DFT results

[r2SCAN+D3(BJ)] ordered NbWS2.5Te1.5 [Pm]: theoretical energy gap = 0.0 eV
[HSE06@PBE] ordered W0.5Mo0.5SSe [Cm], ultrathin sheet, 2 layers: theoretical energy gap = 1.7 eV [measured: W0.5Mo0.5SSe (alloy, P63/mmc): optical gap = 1.74 eV (nanostructure, UV-Vis absorbance)]
[r2SCAN] La3PTe2 (110) surface [I4/mmm], 9.5 Å film: theoretical energy gap = 0.0 eV
[r2SCAN+rVV10] CdGeI4 [Pm], ultrathin sheet, 3 layers: theoretical energy gap = 2.2 eV
[PBE] orthorhombic lanthanum orthotantalate (010) surface, 22.5 Å film: theoretical energy gap = 3.3 eV
[HSE06@PBE] Ge2Si [C2/m]: theoretical energy gap = 1.0 eV
[LDA] SnBiSbTe4 [R3m]: theoretical energy gap = 0.2 eV
[LDA] AuTlI4 [P21/c]: theoretical energy gap = 0.0 eV
[PBEsol] WMo2 (110) surface [I4/mmm], 8.9 Å film: theoretical energy gap = 0.0 eV
[PBE] indium mononitride (11-20) surface, 8.8 Å film: theoretical energy gap = 0.4 eV [measured: bulk InN (P63mc): band gap = 0.7 eV (approximate)]
[HSEsol] ordered Li2Ge0.5Si0.5S3 (010) surface [Cm], 17.7 Å film: theoretical energy gap = 3.4 eV
[PBE] ordered Sc0.6Al0.4N [I4/mmm]: theoretical energy gap = 0.3 eV